r2SCAN meta-GGA run on MnCoPt3Ni3 (space group P-4m2, No. 115) finished: net moment = 1.18 μB/atom
r2SCAN meta-GGA run on Sr4CoTaO8 (space group Cmmm, No. 65) finished: net moment = 0.00 μB/atom
GGA-PBEsol run on beta-manganese dioxide, (001)-plane biaxial strain: +2.4% finished: net moment = 0.00 μB/atom
PBE+U run on GdPt2P2 (space group P4/nmm, No. 129) finished: net moment = 1.42 μB/atom
vdW-DF-cx run on AlCo (space group Pm-3m), on the lattice of TiCo finished: net moment = 0.00 μB/atom
GGA-PBE run on LuPrSn6 (space group P4/mmm), +0.8% biaxial strain in the (001) plane finished: net moment = 0.31 μB/atom
GGA-PBE run on TiTaCo8Cu2 (space group R3m), -2% uniaxial strain along [0001] (remark: doubtful) finished: net moment = 0.50 μB/atom
WC run on VTaO4 (space group Cmc21, No. 36), P = 10 GPa finished: net moment = 0.33 μB/atom
DFT-LDA run on Mn3SnC (space group Pm-3m, No. 221), (001)-plane biaxial strain: -2% finished: net moment = 0.61 μB/atom; vs experiment: unstrained Mn3SnC (cubic antiperovskite, Pm-3m): saturation moment per atom 0.234 μB (powder, 5 K, SQUID magnetization)
revTPSS run on manganese thiochromite (space group C2/m, No. 12), uniaxially strained by +2.4% along [010], zero transverse strain finished: net moment = 0.14 μB/atom; vs experiment: MnCr2S4 (Fd-3m): net moment 0.176 μB/atom (roughly, in a non-collinear structure of the Yafet–Kittel type, at 1.8 K, by SQUID magnetometry, on a single crystal)
AM05 run on VSeTe, free-standing 2D crystal, in-plane strain: +0.5%, biaxial finished: net moment = 0.33 μB/atom
revPBE run on MoZrS4, free-standing 2D crystal, using the HfZrS4 cell parameters finished: net moment = 0.33 μB/atom
r2SCAN meta-GGA run on Mg2VFeO5 (space group C2) finished: net moment = 0.22 μB/atom
GGA-PBE run on BaCoP (space group P213) finished: net moment = 0.00 μB/atom
PBE+U run on Cr2Te2O7 (space group Imma) finished: net moment = 0.73 μB/atom
GGA-PBEsol run on Fe2SnGe (space group P-6m2) finished: net moment = 0.76 μB/atom